DFT results

zinc-blende BN, +1.5% uniaxial strain parallel to [111]
functional: GFN1-xTB (tight binding)
cell volume per atom: 6.0 Å^3/atom
lab value: unstrained BN (F-43m): volume = 5.91 Å³/atom (diffraction)